Calculated properties

| formula | space group | case | theory | remark | result | experiment |
|---|---|---|---|---|---|---|
| Cd₄As₂Br₃ | Pa-3, #205 | - | revPBE+D3 | - | computed E_gap 1.2 eV | - |
| alabandite (MnS) | - | - | B3LYP | - | computed E_gap 3.2 eV | - |
| Ca(OH)₂ | P-3m1, #164 | - | optB88-vdW | - | bulk modulus 39 GPa | bulk modulus 33 GPa |
| TbN | Fm-3m | - | revPBE | - | cell parameter a 4.973 Å | a = 4.933 Å (NaCl type) |
| K₂Sn₂S₅ | C2/c, #15 | structure from r2SCAN with the rVV10 vdW correction | r2SCAN+rVV10 with independent particles and HSE06's gap, where absorption reaches 1 per μm | by direct transitions alone, 0.24 eV above the indirect gap | computed optical (excitonic) gap 2.64 eV | band gap 2.36 eV (monoclinic) |
| Cs2In2(Te4O10)(TeO3)2 | P-1 | - | BLYP | - | cell parameter a 5.972 Å; b-axis length 8.207 Å; lattice parameter c 11.660 Å; α 79.47 deg; β angle 89.65 deg; unit cell angle ∠(a, b) 71.82 deg | - |
| perovskite CaSnO₃ | - | - | r2SCAN, corrected for spin-orbit coupling | - | computed E_gap 3.2 eV | band gap 4.4 eV (powder, diffuse reflectance) |
| D022 VNi3 | I4/mmm | - | r2SCAN0 | - | cell parameter a 3.493 Å; lattice parameter c 7.155 Å | a = 3.522, c = 7.184 Å (diffraction) |
| MnWO4 | P2/c | - | r2SCAN+U | - | computed direct band gap 2.68 eV | - |
| AlB2-type TiB2 | P6/mmm | - | RPBE | - | ΔHf -1.0 eV per atom | formation enthalpy -70 kcal/mol, or -1.01 eV/atom (hexagonal) |
| BaV₂O₆·H₂O | P2₁2₁2₁, #19 | - | HSE06+D3 | - | C33 36.8 GPa; C44 16.5 GPa; C66 28.8 GPa | - |
| pyrite-type RuO₂ | - | - | SCAN | - | C33 452 GPa; C44 177 GPa; C66 177 GPa | C44 144 GPa (Brillouin scattering) |
| BaGa₂Ge₂O₈ | P2₁/c, #14 | - | r2SCANh | of the electrons alone, at long wavelengths | refractive index 1.67; optical birefringence 0.0205 | - |
| CsSCN | Pnma, #62 | - | r2SCAN0 | - | C33 28.2 GPa; C44 2.3 GPa; C66 3.2 GPa | - |
| mullite-type Bi₂Fe₄O₉ | - | - | PBE+U | - | cell parameter a 8.120 Å; b-axis length 8.609 Å; lattice parameter c 6.117 Å | a = 7.94, b = 8.44, c = 6.01 Å (diffraction, on the paper's own axes) |
| antifluorite K₂Te | - | - | r2SCAN+rVV10 | - | cell parameter a 8.120 Å | a = 8.15 Å (fluorite, X-ray diffraction) |
| 8H hexagonal perovskite LiBa₄Ta₃O₁₂ | - | - | PBE+D3 | - | ΔHf -3.0 eV per atom | - |
| CaIrO₃ | Cmcm, #63 | - | r2SCAN+D3 | in its own antiferromagnetic order | net spin moment 0.0 μ_B/atom | saturation moment per atom 0.008 μB (polycrystal, 5 K, SQUID magnetometry) |
| NaYTe₄O₁₀ | P4₂/nbc, #133 | - | rev-vdW-DF2 | - | ΔHf -1.7 eV per atom | - |
| Na₃MoO₄Cl | P4/nmm, #129 | - | PBE+D3 | - | average volume per atom 16 A^3/atom | volume 16.66 Å³/atom (296 K, diffraction) |
| BaSi2O5 | Pnma | - | B3LYP | - | cell parameter a 13.715 Å; b-axis length 7.774 Å; lattice parameter c 4.712 Å | a = 13.512, b = 7.69, c = 4.634 Å (diffraction, on the paper's own axes) |
| wurtzite-stannite Cu₂CdGeS₄ | - | structure from r2SCAN relaxation | hybrid DFT (HSE06) | - | computed direct band gap 1.68 eV | band gap 2.0 eV (wurtz-stannite, 300 K, average or recommended value) |
| tetragonal CsAuI₃ perovskite | - | - | HSE06, corrected for spin-orbit coupling | - | computed direct band gap 1.32 eV | band gap 1.31 eV |
| BeAl₆O₁₀ | P2₁/c, #14 | - | SCAN | - | computed direct band gap 6.41 eV | - |
| ilmenite (FeTiO₃) | - | at the r2SCAN+U geometry | hybrid DFT (HSE06) | - | computed direct band gap 2.57 eV | - |
| Fe₃Al₂Si₃O₁₂ | Ia-3d, #230 | - | LAK | - | Fe spin moment 3.56 μ_B | - |
| 2H-MoSe₂ | - | - | r2SCANh | - | average volume per atom 22 A^3/atom | - |
| Cr2(SO4)3 | R-3 | - | r2SCAN0 | - | computed direct band gap 6.46 eV | - |
| pyrochlore Yb₂Ti₂O₇ | - | - | SCAN | - | computed E_gap 0.8 eV | - |
| rocksalt TmTe | Fm-3m, #225 | 4f electrons treated as valence | DFT (LDA) | - | bulk modulus 51 GPa | bulk modulus 38 GPa (single crystal, 300 K, from (c11+2c12)/3) |
| CsCu₂I₃ | Cmcm, #63 | - | rev-vdW-DF2 | - | average volume per atom 34 A^3/atom | volume 35.30 Å³/atom (diffraction) |
| full-Heusler Rh₂MnGe | - | - | rev-vdW-DF2 | - | Rh spin moment 0.00 μ_B; Mn spin moment 3.49 μ_B | - |